Calculations on Bi3 O2 S3 (I4/mmm, #139) with HSE06+D3(BJ) yield a mean atomic volume of 19.8 Å^3/atom. In the lab, Bi3 O2 S3 (I4/mmm) shows a volume of 20.31 Å³/atom (diffraction). Calculations on Au2 Ca1 Li2 Y1 (Cm, #8) with r2SCAN meta-GGA yield a unit cell dimension a of 8.834 Å, a length of lattice vector b of 7.527 Å, a length of lattice vector c of 4.438 Å, a crystallographic density D_x of 7.017 g/cm^3, an average nearest-neighbor distance of 2.761 Å and a mean bond length at the Ca site for 12-fold coordination of 3.209 Å. Calculations on Cs2PbO3 (Cmc21) with TPSSh yield a computed band gap E_g of 2.59 eV. Calculations on Al1 As1 In1 Sb1 (Pmm2, #25) ([010] axis strained uniaxially by -1.2%) with r2SCAN meta-GGA yield a unit cell dimension a of 4.319 Å, a length of lattice vector b of 4.287 Å, a length of lattice vector c of 12.30 Å, a crystallographic density D_x of 4.937 g/cm^3, an average nearest-neighbor distance of 2.614 Å and a d_min(As–first shell) of 2.512 Å. Calculations on As2 B4 In1 P3 (R3m, #160) with r2SCAN meta-GGA yield a mean atomic volume of 14.9 Å^3/atom. Calculations on Mo1 Nb2 O8 (P1, #1) ((001) in-plane biaxial strain of +1.6%) with r2SCAN meta-GGA (remark: without LO-TO splitting) yield a highest optical phonon frequency at Γ of 957 cm^-1. Calculations on Hg2 Mg3 S2 Te3 (Imm2, #44) with PET-MAD-S 1.6 (machine-learned potential) (remark: without LO-TO splitting) yield a highest optical phonon frequency at Γ of 324 cm^-1. Calculations on Hf4 Rh1 Zn1 (P4/mmm, #123) with HSE06 hybrid DFT yield a ΔH_f of -0.47 eV per atom.